Task: estimate the DFT-r2SCAN result for monoclinic Zn2MgK3P3O12 [C2] (remark: doubtful).
Answer: hole mass (harmonic mean over directions) 5.576 m_e

Task: estimate the PET-OMat-S+D3(BJ) (machine-learned potential) result for rhombohedral Sn2Os3Nb2 [R3m] (-2% uniaxial strain along [0001]).
Answer: energy relative to the unstrained cell 5.416 meV/atom and uniaxial stress, positive in tension -5.040 GPa

In experiments on C14H16Cu2N8S4 (P-1), a = 7.668, b = 8.251, c = 8.861 Å (100 K, X-ray diffraction, on the paper's own axes).
Task: estimate the r2SCAN+D3(BJ) result for triclinic C14H16Cu2N8S4 [P-1] (at 0.5 GPa).
Answer: lattice constant a 7.115 Å, lattice constant b 8.274 Å, lattice constant c 8.730 Å, density 2.007 g/cm³, mean distance to the nearest neighbour 1.224 Å and shortest distance from C to its first shell of neighbours 1.079 Å

Task: estimate the rev-vdW-DF2 result for trigonal Pt3V2S4Se6 [P3m1].
Answer: volume 19.8 Å³ per atom

Q: What does rVV10 give for CO2 phase III (at 6 GPa) (remark: doubtful: two programs disagree under rVV10)?
A: The calculated band gap is 6.17 eV.

Task: estimate the DFT-PBEsol result for trigonal HfTa2SiC4 [P3m1].
Answer: lowest optical phonon at the zone centre (negative if imaginary) 71.80 cm⁻¹

Task: estimate the vdW-DF result for Nb3Ir4Ge4 [Immm].
Answer: density of states within about 0.4 eV of the Fermi level 0.569 states/eV per atom

Task: estimate the B1WC result for trigonal MnScCsI6 [P312] (-1.5% biaxial strain in the (0001) plane).
Answer: magnetic moment 0.56 μB per atom

Task: estimate the PET-OMAD-S (machine-learned potential) result for rhombohedral GaMo2C [R3m].
Answer: elastic constant C44 130.5 GPa, Poisson's ratio (Hill average) 0.292, longitudinal speed of sound in a polycrystal 5.784 km/s, transverse speed of sound in a polycrystal 3.133 km/s and elastic Debye temperature 443.7 K

Q: What does HSE12 give for triclinic In4AuIrCaSr [P1] (+1% biaxial strain in the (001) plane)?
A: The density of states within about 0.4 eV of the Fermi level is 0.361 states/eV per atom.

Task: estimate the DFT-PBEsol result for cubic BaCsH3 [Pm-3m].
Answer: volume 26.9 Å³ per atom

Task: estimate the DFT-PBEsol result for IrSn [Pm-3m].
Answer: density of states within about 0.2 eV of the Fermi level 1.077 states/eV per atom, mean Fermi velocity 3.888 10⁵ m/s and energy relative to the P63/mmc structure 300.4 meV/atom